DFT results

[MS2] LaAl2Si2 (P-3m1): density of states N(E) averaged over approximately EF ± 0.2 eV = 0.384 states/eV per atom
[PBEsol+SOC] hexagonal Mn3Sn: density of states N(E) averaged over approximately EF ± 0.2 eV = 0.850 states/eV per atom, largest local spin magnetic moment μ_spin = 3.203 Bohr magnetons, max. abs. orbital moment on a single atom = 0.010 Bohr magnetons; vs observed: ordered moment 3 μB (hexagonal, AB-stacked breathing kagome, for Mn, neutron diffraction)
[DFT-LDA] Ta5Mn4Ni (P4/mmm), at 12 GPa: density of states N(E) averaged over approximately EF ± 0.2 eV = 0.570 states/eV per atom
[SCAN] TaPt5 (P-62m): density of states N(E) averaged over approximately EF ± 0.2 eV = 0.679 states/eV per atom
[WC] Cu3Li (Pm-3m): density of states N(E) averaged over approximately EF ± 0.2 eV = 0.323 states/eV per atom
[WC] CoPdSi2 (P21): density of states N(E) averaged over approximately EF ± 0.2 eV = 0.431 states/eV per atom
[r2SCAN meta-GGA] Ni2NbGe2 (I4/mmm): density of states N(E) averaged over approximately EF ± 0.2 eV = 0.564 states/eV per atom
[r2SCAN meta-GGA] ε-Cu3Sn (Pmmn), +2.4% uniaxial strain along [010], other dimensions held: density of states N(E) averaged over approximately EF ± 0.2 eV = 0.256 states/eV per atom, strain energy = 3.492 meV atom⁻¹, uniaxial stress σ (positive in tension) = 3.641 GPa